| Compound | Space group | Case | Functional | Remark | Result | experimental value |
|---|---|---|---|---|---|---|
| PdNiGe | #189 | (10-10) slab, 21.5 Å thick film | DFT (PBEsol) | - | calculated band gap 0.00 eV | - |
| ZrPd2Al5 | #139 | (1 0 0) slab, 8.2 Å thick film | optB88-vdW | - | work function φ 4.37 eV | - |
| Ga2PSb | #156 | (11-20) slab, 4.1 Å thick film | DFT (PBEsol) | - | surface formation energy 0.44 J/m2 | - |
| PtTe5 | #10 | (1 0 0) slab, 20.4 Å thick film | DFT (r2SCAN) | - | mean nearest-neighbour distance 2.757 Å; slab thickness between the outermost nuclei 18.81 Å; closest atom–atom distance 2.687 Å | - |
| Pd2PtGe2 | #36 | (0 1 0) slab, 20.4 Å thick film | MS-B86bl | - | work function φ 4.44 eV | - |
| W5S7Se3 | #8 | nanosheet, 1L nanosheet | r2SCAN+D3(BJ)-ATM+SOC | - | calculated band gap 1.61 eV | WS1.4Se0.6 (alloy, P63/mmc): optical gap 1.81 eV (1 layer, micro-photoluminescence peak) |
| IrAsTe | #31 | - | DFT (r2SCAN) | - | calculated largest E_g near the Fermi energy 0.201 eV; calculated HOMO-LUMO energy gap ΔE_HL 0.201 eV | - |
| ZrNb3N4 | #187 | (11-20) slab, 7.5 Å thick film | DFT (r2SCAN) | - | mean nearest-neighbour distance 2.112 Å; slab thickness between the outermost nuclei 6.187 Å; closest atom–atom distance 1.990 Å | - |
| MoReS2Te2 | #156 | - | r2SCAN+D3(BJ) | - | DOS within ~0.4 eV of E_F 0.468 states/eV per atom | - |
| HfMoFe4 | #216 | - | DFT (PBEsol) | - | unit cell dimension a 6.705 Å | - |
| D03 Fe3Ga | #225 | tin dopant on an iron site (next to 4 Fe and 4 Ga), on 1 of 24 sublattice sites | r2SCAN+rVV10 | doubtful: the average over energy may be far from the value at the Fermi level itself, and can even change the other way | DOS within ~0.4 eV of E_F 0.659 states/eV per atom | - |
| 4H-niobium diselenide | #187 | - | DFT (PBEsol) | - | DOS within ~0.4 eV of E_F 0.745 states/eV per atom | - |
| AuSe6Br2 | #2 | iodine dopant on a bromine site, on 1 of 6 sublattice sites | DFT (r2SCAN) | doubtful: it includes the strain energy of another functional's geometry | ΔE_sub 0.21 eV | - |
| MgCd2Zn2O5 | #8 | neutral cadmium antisite on the zinc site, vs. pure elements, 30 atoms/cell | hybrid DFT (HSE06) | doubtful: it includes the strain energy of another functional's geometry | formation energy E_f 1.23 eV | - |
| LiTiNO | #59 | neutral oxygen monovacancy, calculated in a cell of 32 atoms | DFT (r2SCAN) | - | mean outward relaxation of the nearest neighbours around the defect 0.140 Å; maximum host-atom displacement 0.166 Å | - |
| HfNb2CN2 | #107 | (1 1 0) slab, 11.1 Å thick film | DFT (PBEsol) | - | DOS within ~0.2 eV of E_F 0.277 states/eV per atom | - |
| Y3Sc2InN6 | #65 | - | hybrid DFT (HSE06) | - | unit cell dimension a 4.735 Å; unit-cell edge length b 14.24 Å; lattice parameter c 4.707 Å; theoretical density 5.812 g/cm3; mean nearest-neighbour distance 2.312 Å; closest atom–atom distance 2.227 Å | - |
| BaVAsO6 | P312 | neutral Li interstitial, 27-atom cell | PBEsol+U | - | net spin magnetic moment per cell 1 μ_B; max. atomic spin moment m_s 0.400 μ_B | - |
| CaInClBr2 | #63 | (1 0 0) slab, 8.5 Å thick film | DFT (PBEsol) | - | conduction band minimum below the vacuum level 2.90 eV | - |
| HgVO3 | #2 | - | rev-vdW-DF2 | - | formation energy per atom -1.85 eV per atom | - |
| Sn2TeSe6 | - | neutral Se-on-Sn antisite in a sheet, 27-atom cell, from the pure elements | PET-OMat-S (machine-learned potential) | - | formation energy E_f 1.69 eV | - |
| CrWOs6 | #164 | - | DFT (PBEsol) | - | calculated band gap 0.00 eV | - |
| Bi8TeSe3S2 | #6 | - | r2SCAN+D3(BJ) | - | theoretical density 8.127 g/cm3; mean nearest-neighbour distance 2.932 Å; unit cell dimension a 7.362 Å; unit-cell edge length b 4.257 Å; lattice parameter c 13.92 Å; cell angle beta (conventional cell) 100.3 deg | - |
| Ca3InO | #194 | (11-20) slab, 13.7 Å thick film | DFT (r2SCAN) | - | surface formation energy 0.94 J/m2 | - |